Calculated properties

We ran r2SCAN on rhombohedral Al2InY4N7 (R3m) and found that its volumetric mass density is 5.896 g/cc, its avg. NN distance r_NN is 2.296 Å, its lattice constant a is 3.308 Å, its c lattice constant is 55.48 Å and its average distance from the Y site to its 6 nearest neighbors is 2.380 Å.
When tetragonal GaAuSe2 (P42/m) (-1% biaxial strain in the (110) plane) is calculated with PBEsol, the elastic strain energy is 0.627 meV/atom and the average in-plane stress (tensile positive) is -0.334 GPa.
When orthorhombic TaLaO4 is calculated with HSE06, the calculated direct band gap is 5.029 eV.
When hexagonal AlCr2B (P63/mmc) (+0.8% uniaxial strain along [11-20]) is calculated with r2SCAN, the volume per atom is 11.3 Å³/atom.
We ran BLYP on R-Nb2O5 (C2/m) and found that its lowest Γ-point phonon frequency excluding acoustic modes (imaginary reported as negative) is 118.3 cm⁻¹.
We ran PBEsol on rhombohedral AlIn2Sc2N5 (R-3m) (at 3 GPa) and found that its volume per atom is 11.0 Å³/atom.
We ran LDA on monoclinic GaInSe3 (Cc) (remark: doubtful: it includes the strain energy of another functional's geometry) and found that its formation energy from the elements is -0.48 eV per atom.
When orthorhombic AlWS4 (Cmmm) is calculated with PBEsol, the average DOS within approximately ±0.2 eV of the Fermi level is 0.592 states/eV per atom.
We ran LDA on orthorhombic AlGa3PAs3 (Pmm2) and found that its calculated band gap is 0.86 eV.
We ran vdW-DF-cx on trigonal Au2LaSrP2 (P-3m1) and found that its volume per atom is 22.6 Å³/atom.
When tetragonal CuLa2LiO2S2 (P-4m2) (+1.6% biaxial strain in the (100) plane) is calculated with evGW0@r²SCAN, the calculated direct band gap is 3.679 eV.
We ran r2SCAN on orthorhombic Ga5InSb6 (Pmm2) and found that its formation energy from the elements is -0.22 eV per atom.
When SrCa3Ag (Pm-3m) is calculated with r²SCAN+rVV10, the formation energy from the elements is -0.06 eV per atom.
We ran MACE-MPA-0 (machine-learned potential) on tetragonal Ti2ZrLuP2 (I4mm) (+1.5% biaxial strain in the (001) plane) (remark: without LO-TO splitting) and found that its highest phonon wavenumber at q = 0 (without LO–TO splitting) is 319 cm⁻¹.
We ran PBEsol+DMFT on half-Heusler PtTiGe (F-43m) (-1% uniaxial strain along [001]) and found that its largest persistent d-electron local moment in the paramagnet is 0.055 Bohr magnetons and its largest unscreened (instantaneous) d-shell local moment is 1.574 Bohr magnetons.
When CaC2-type BaO2 (-0.75% uniaxial strain along [001]) is calculated with PBEsol (remark: without LO-TO splitting), the highest phonon wavenumber at q = 0 (without LO–TO splitting) is 923 cm⁻¹. When unstrained BaO2 (I4/mmm) is measured, the highest zone-centre phonon is 843 cm⁻¹ (powder, Raman).
When AgInAt4 (I-4) (+1.6% biaxial strain in the (001) plane, other dimensions held) is calculated with r2SCAN, the avg. NN distance r_NN is 2.866 Å, the min. In–1NN distance is 2.852 Å and the maximum first-shell bond length around indium is 2.852 Å.
When Li3PSe3S (Cm) is calculated with rev-vdW-DF2, the m_h* (harmonic average over directions) is 0.994 m_e.
When orthorhombic PdCa2O4 (Cmmm) is calculated with MACE-MPA-0 (machine-learned potential), the volume per atom is 14.4 Å³/atom.
We ran r2SCAN on monoclinic NbTa2CN2 (Cm) and found that its total EPC strength λ is 0.355 and its 300 K electron mean free path is 5.388 nm.
We ran r2SCAN on La2InSi2 (Immm) and found that its resistivity ρ at 300 K is 47.6 micro-ohm cm.
When rhombohedral CdPbSe2 (R3m) (on the lattice of HgCdSe2) is calculated with r2SCAN, the avg. NN distance r_NN is 2.650 Å and the average distance from the Pb site to its 4 nearest neighbors is 2.815 Å.
We ran OFR2 on Ti3Pd3GeSi2 (P-62m) and found that its volume per atom is 14.9 Å³/atom.
When monoclinic GeTiO4 (Cc) is calculated with LDA, the calculated direct band gap is 4.226 eV.
We ran LDA on monoclinic HgLi2GeS2Se2 (C2) and found that its calculated band gap is 1.31 eV.
We ran HSE06 on trigonal Al8Ca3Ba (P3m1) and found that its average DOS within approximately ±0.4 eV of the Fermi level is 0.389 states/eV per atom.
When orthorhombic CdBeSe2 (Pmc21) is calculated with PET-OMAD-S (machine-learned potential), the volume per atom is 21.9 Å³/atom.
When B1 GaN (-3% biaxial strain in the (111) plane) is calculated with TM, the volume per atom is 9.1 Å³/atom. In experiments on unstrained GaN (P63mc), the volume is 11.52 Å³/atom (diffraction).
When trigonal Zn5S4Te (P3m1) is calculated with TM, the calculated direct band gap is 0.364 eV.
We ran r2SCAN on Fr6H2BrCl3 (Cm) (+1.5% biaxial strain in the (100) plane) and found that its volume per atom is 43.7 Å³/atom.
We ran LDA on rock-salt InSe (Fm-3m) (+3% uniaxial strain along [001], other dimensions held) (remark: without LO-TO splitting) and found that its highest phonon wavenumber at q = 0 (without LO–TO splitting) is 109 cm⁻¹. As measured, unstrained InSe (gamma (layered), R3m) has a highest zone-centre phonon of 227 cm⁻¹ (Raman).
We ran r2SCAN on Cu2Ag2Zn (I4/mmm) and found that its volume per atom is 14.2 Å³/atom.